Computed values

formula, symmetry, case, theory, mean atomic volume [Å^3/atom], lab value
hexagonal Ta3SnS6, "P6_3/mcm, No. 193", -1% biaxial strain parallel to (11-20), SevenNet-0 (machine-learned potential), 21.4, -
monoclinic Co2InSb, "P2_1, No. 4", "ε_[001] = +0.75%, uniaxial", PET-MAD-S 1.6 (machine-learned potential), 15.3, -
trigonal InAl4GaN6, "P3m1, No. 156", -, DFT (LDA), 11.2, -
tetragonal Ba2SrTi3O9, "P4/mmm, No. 123", "ε_[001] = +0.5%, uniaxial", DFT-PBE, 12.8, -
zincblende zinc selenide, -, -3% biaxial strain parallel to (001), Stillinger-Weber (force field), 22.1, unstrained ZnSe (F-43m): volume = 22.55 Å³/atom (diffraction)
WZ indium phosphide, -, -, PBE+D3, 25.8, InP (F-43m): volume = 25.41 Å³/atom (diffraction)
cubic perovskite STO, -, +1% biaxial strain parallel to (001), DFT-r2SCAN, 12.2, unstrained SrTiO3 (Pm-3m): volume = 11.91 Å³/atom (diffraction)
pyrite iridium oxide, -, +1% biaxial strain parallel to (111), DFT-PBEsol, 9.7, unstrained IrO2 (P42/mnm): volume = 10.68 Å³/atom (diffraction)
rhombohedral Si5Ge2Sn3, "R3m, No. 160", -3% biaxial strain parallel to (0001), PET-OMAD-S (machine-learned potential), 23.5, -
Ga4C, R-3m, -1% biaxial strain in the (0001) plane, DFT-r2SCAN, 18.3, -
tetragonal hafnia, -, -, r²SCAN+SOC, 11.1, HfO2 (P21/c): volume = 11.53 Å³/atom (diffraction)
Hf2TiS6, C2/m, -1% biaxial strain in the (001) plane, PBE+D3(BJ), 20.1, -